DFT (LDA) predicts that rubidium azide (P4/mmm, No. 123) (12 GPa) has a mean electron effective mass of 0.54 electron masses.
PET-MAD-S 1.6 (machine-learned potential) gives rocksalt calcium telluride (8 GPa) a volume of 27.9 Å³ per atom. In the lab, CaTe (Fm-3m) at ambient pressure shows a volume of 31.93 Å³/atom (diffraction).